Computed values

With DFT-r2SCAN, we obtain for LiCoMnF6 [P321] a largest local magnetic moment (spin contribution) of 3.810 Bohr magnetons.
With DFT-r2SCAN, we obtain for EuLiO2 [R-3m] a largest local magnetic moment (spin contribution) of 5.908 Bohr magnetons.
Calculations on a sheet of CoBrCl with HSEsol yield a largest local magnetic moment (spin contribution) of 2.638 Bohr magnetons.
Calculations on Ag2CoSi2O6 [Fdd2] with PBE+U yield a largest local magnetic moment (spin contribution) of 2.700 Bohr magnetons.
Calculations on BaMnPAs [I4/mmm] (at 1 GPa) with DFT-PBEsol yield a largest local magnetic moment (spin contribution) of 2.726 Bohr magnetons.
Calculations on Li5Mg7Fe4 [R3m] with DFT-PBE yield a largest local magnetic moment (spin contribution) of 2.630 Bohr magnetons.
With LDA+U, we obtain for magnesium chromite [I4_1/amd] a largest local magnetic moment (spin contribution) of 2.868 Bohr magnetons. As measured, it has an ordered moment of 1.63 μB (for Cr, neutron powder diffraction).
With DFT-r2SCAN, we obtain for RbK2V3O8 [P-3m1] a largest local magnetic moment (spin contribution) of 1.730 Bohr magnetons.
With DFT-PBE, we obtain for potassium tetrafluorocobaltate(II) [Fmmm] a largest local magnetic moment (spin contribution) of 2.493 Bohr magnetons.
Calculations on Li3Mn3SbO8 [C2/m] (+1.2% biaxial strain in the (001) plane) with PBE+U yield a largest local magnetic moment (spin contribution) of 4.489 Bohr magnetons.
With PBE+U, we obtain for Li4BiNi3O8 [R-3m] a largest local magnetic moment (spin contribution) of 1.680 Bohr magnetons.
With DFT-PBE, we obtain for MnZnCl2Br2 [C2/m] (on the lattice of MnNiCl2Br2) a largest local magnetic moment (spin contribution) of 4.311 Bohr magnetons.
Calculations on ordered MnSe0.75Te0.25 [Pmm2] with DFT (LDA) yield a largest local magnetic moment (spin contribution) of 3.885 Bohr magnetons.
Calculations on tricobalt tetraoxide [Fd-3m] with DFT-PBEsol yield a largest local magnetic moment (spin contribution) of 2.007 Bohr magnetons. In the lab, it shows an ordered moment of 3.02 μB (normal spinel, for Co).
Calculations on nickel(II) tungstate [P2/c] (+3% uniaxial strain along [100], other dimensions held) with DFT-PBEsol (remark: not the ground state) yield a largest local magnetic moment (spin contribution) of 1.518 Bohr magnetons, a strain energy E_s of 6.599 meV/atom and a longitudinal stress in uniaxial tension (+) or compression (−) of 6.609 GPa. When NiWO4 (P2/c) is measured, the ordered moment is 2.25 μB (for Ni, by neutron diffraction, on a single crystal).
With vdW-DF-C09, we obtain for V2S3Se [P3m1] (on the lattice of Hf2S3Se) a largest local magnetic moment (spin contribution) of 1.281 Bohr magnetons.
With DFT-PBE, we obtain for NiMn2SnO6 [R3] (+1.5% biaxial strain in the (0001) plane) a largest local magnetic moment (spin contribution) of 3.995 Bohr magnetons, a strain energy E_s of 3.980 meV/atom and a mean biaxial stress (tension positive) of 4.158 GPa.
With PBE+U, we obtain for Rb3FeTi7O17 [Cm] a largest local magnetic moment (spin contribution) of 4.290 Bohr magnetons.
With DFT-HSE06, we obtain for W2TiVO8 [Immm] (-1.2% biaxial strain in the (001) plane) (remark: not the ground state) a largest local magnetic moment (spin contribution) of 1.486 Bohr magnetons.
With PBE+U, we obtain for CoF2 [P42/mnm] a largest local magnetic moment (spin contribution) of 2.801 Bohr magnetons. Experimentally, it has an ordered moment of 2.57 μB (rutile, powder, for Co, neutron diffraction).
With revPBE, we obtain for a 2D slab of manganese dibromide (remark: not the ground state) a largest local magnetic moment (spin contribution) of 4.463 Bohr magnetons.
With DFT-PBE, we obtain for LiCoF4 [P21/c] a largest local magnetic moment (spin contribution) of 3.016 Bohr magnetons. Measurements on it find an ordered moment of 3.62 μB (for Co, at 2 K, by neutron diffraction, on a powder).
Calculations on LiNiP2O7 [C2] (-0.8% biaxial strain in the (100) plane) with DFT-r2SCAN yield a largest local magnetic moment (spin contribution) of 0.957 Bohr magnetons, a strain energy E_s of 1.016 meV/atom and a mean biaxial stress (tension positive) of -2.040 GPa.
Calculations on AgCuCoSn [F-43m] (at 5 GPa) with DFT-PBE (remark: doubtful) yield a largest local magnetic moment (spin contribution) of 0.511 Bohr magnetons.
Calculations on LiFe6Ge4 [R-3m] with DFT-PBEsol yield a largest local magnetic moment (spin contribution) of 1.601 Bohr magnetons.
Calculations on manganite (HMnO2) with WC yield a largest local magnetic moment (spin contribution) of 3.427 Bohr magnetons.
Calculations on cubic perovskite lanthanum orthoferrite (at 5 GPa) with DFT-r2SCAN (remark: doubtful) yield a largest local magnetic moment (spin contribution) of 3.480 Bohr magnetons. When LaFeO3 (Pnma) at ambient pressure is measured, the ordered moment is 4.6 μB (for Fe).
With DFT (LDA), we obtain for ferrous orthosilicate [Fmm2] (+4.5% shear strain between [010] and [100]) a largest local magnetic moment (spin contribution) of 3.240 Bohr magnetons, a strain energy E_s of -5.112 meV/atom and a shearing stress (τ) of 0.078 GPa. As measured, unstrained Fe2SiO4 (fayalite, Pnma) has an ordered moment of 4 μB (for Fe, 10 K, M2 site, neutron diffraction).
Calculations on YV5Al7 [Imm2] with DFT-PBE yield a largest local magnetic moment (spin contribution) of 0.000 Bohr magnetons.
Calculations on MgMnO3 [R-3] with PBE+U yield a largest local magnetic moment (spin contribution) of 3.130 Bohr magnetons. In the lab, it shows an ordered moment of 2.527 μB (for Mn, 3 K, powder neutron diffraction).
With r²SCAN+rVV10, we obtain for In2NiF4 [I4/mmm] (remark: not the ground state) a largest local magnetic moment (spin contribution) of 1.718 Bohr magnetons.
Calculations on FeCl2 [C2/m] with r²SCAN+rVV10 (remark: not the ground state) yield a largest local magnetic moment (spin contribution) of 3.591 Bohr magnetons. When FeCl2 (hexagonal, R-3m) is measured, the ordered moment is 4.4 μB (for Fe, neutron diffraction).